Calculated properties

Ca2AgO6I [R3, #146], +4.5% uniaxial strain along [1-100]
functional: MACE-MPA-0+D3(BJ) (machine-learned potential)
atomic volume: 14.3 A^3/atom

Ba2RhVO6 [Fm-3m, #225]
functional: DFT-HSE06
theoretical E_g: 1.86 eV

Zr4AsP3Te2Se2 [P1]
functional: DFT-PBEsol
theoretical E_g: 0.00 eV

ZnAc2O4 [I4/mmm, #139]
functional: DFT-PBEsol
θ_D from the mean sound velocity: 360.3 K

Ta2Ru3C2N3 [P3m1, #156]
functional: SevenNet-l3i5 (machine-learned potential)
enthalpy of formation: 0.05 eV atom⁻¹

WTa2Mo3 [Cmm2]
functional: DFT (LDA)
atomic volume: 15.9 A^3/atom

CdHgZn2S4 [Cm, #8]
functional: DFT-r2SCAN
static k value: 11.3

Ir2PtNi [I-4m2]
functional: PET-OMat-S (machine-learned potential)
single-crystal elastic constant C44: 140.3 GPa
ν_H: 0.303
v_L (polycrystal): 4.775 km s⁻¹
transverse sound velocity v_t of the polycrystalline aggregate: 2.539 km s⁻¹
θ_D from the mean sound velocity: 351.2 K

Ba3Zn2O5 [Immm, #71]
functional: r2SCAN+rVV10
enthalpy of formation: -2.28 eV atom⁻¹

B20 MnSi [P213, #198], +0.75% biaxial strain in the (001) plane
functional: DFT-r2SCAN
remark: without LO-TO splitting
top zone-centre optical mode: 440 cm^-1
measured: unstrained MnSi (P213): highest zone-centre phonon 452 cm⁻¹ (single crystal, 17 K, Raman scattering)

Li2RbPS4 [I-42m, #121]
functional: DFT-HSE06
theoretical minimum direct energy gap: 3.625 eV
hole effective mass (harmonic mean over directions): 2.093 m₀

ZB InP
functional: r2SCAN0
theoretical minimum direct energy gap: 2.453 eV
measured: band gap 1.35 eV (sphalerite, at Γ)

TiHfZn4 [F-43m, #216]
functional: DFT-PBEsol
average DOS within approximately ±0.2 eV of the Fermi level: 0.720 states/eV per atom
spin polarization around the Fermi energy: -26.43 %
highest spin magnetic moment among all atomic sites: 1.102 μB

B11 TiAg [P4/nmm]
functional: DFT-HSE06
remark: without LO-TO splitting
top zone-centre optical mode: 318 cm^-1

SrPd2As2 [I4/mmm, #139]
functional: DFT-r2SCAN
density ρ: 7.520 g/cc
average nearest-neighbor distance: 2.711 Å
cell parameter a: 4.393 Å
c lattice constant: 10.31 Å
average Pd-site bond length (4 nearest neighbors): 2.555 Å
measured: a = 4.376, c = 10.167 Å (ThCr2Si2-type, collapsed tetragonal, powder XRD)

Mg4GeSe5 [I4/m, #87], +1.5% biaxial strain in the (001) plane
functional: MACE-MPA-0 (machine-learned potential)
atomic volume: 21.9 A^3/atom

Mn2CuGe [P4/mmm, #123]
functional: N12
remark: without LO-TO splitting
top zone-centre optical mode: 281 cm^-1

CGe2Si2 [Imm2, #44]
functional: GFN1-xTB (tight binding)
G_Hill: 52.51 GPa
Young's modulus (Voigt–Reuss–Hill average): 135.0 GPa
ν_H: 0.285
Vickers hardness (empirical model): 7.929 GPa
v_L (polycrystal): 6.687 km s⁻¹
transverse sound velocity v_t of the polycrystalline aggregate: 3.664 km s⁻¹

Ta3Cu2 [I4/mmm, #139]
functional: r2SCAN+SOC
average DOS within approximately ±0.2 eV of the Fermi level: 0.546 states/eV per atom

MnAlO3 [R-3, #148]
functional: PET-OMat-S (machine-learned potential)
remark: not the ground state
atomic volume: 9.7 A^3/atom

In4BSb5 [R3m, #160]
functional: AM05
remark: doubtful: it includes the strain energy of another functional's geometry
enthalpy of formation: 0.18 eV atom⁻¹

AuLiCuPSe4 [I-4, #82]
functional: DFT-r2SCAN
largest normal-mode wavenumber at the simulation cell's Brillouin-zone center: 382.7 cm^-1

RhAg4 [I4/m, #87], +2.4% uniaxial strain along [001]
functional: DFT-HSE06
remark: without LO-TO splitting
top zone-centre optical mode: 167 cm^-1

RbKS6 [C2/m, #12]
functional: DFT-PBEsol
wavenumber of the lowest-lying optical phonon at the Brillouin zone centre (negative if imaginary): -33.22 cm^-1